DFT results

Calculations on Pt9Al (P-1) with r2SCAN yield a volume of 15.1 Å³/atom. With r2SCAN, we obtain for orthorhombic CsTiS2 (Immm, no. 71) (spin polarisation off) a volume of 32.2 Å³/atom. Calculations on Tl2Pd3Se4 (Fmmm) with r²SCAN+rVV10 yield a volume of 23.8 Å³/atom. With r²SCAN+U, we obtain for monoclinic SrNiO3 (C2/m, no. 12) a volume of 11.7 Å³/atom. With HSE06, we obtain for monoclinic Al2Se3 (Cc, no. 9) a volume of 25.3 Å³/atom. Experiment gives it a volume of 24.63 Å³/atom (diffraction). With r2SCAN, we obtain for rhombohedral CeZrAs2 (R-3m, no. 166) a volume of 23.6 Å³/atom. With r2SCAN, we obtain for monoclinic Cd2ZrSiN4 (Pc, no. 7) a volume of 13.8 Å³/atom. With r²SCAN+rVV10, we obtain for Na4P2Se6 (P21/c) a volume of 26.0 Å³/atom. Calculations on monoclinic BeNi7Se15S (Cm, no. 8) with r2SCAN yield a volume of 18.4 Å³/atom. Calculations on monoclinic Bi4Fe8O19 (P2/m, no. 10) with r²SCAN+U yield a volume of 12.8 Å³/atom. Calculations on PuB6O12 (R-3) with r²SCAN+rVV10 yield a volume of 12.8 Å³/atom. Calculations on trigonal Cd3TeSe2 (P3m1, no. 156) with r²SCAN+rVV10 yield a volume of 30.4 Å³/atom.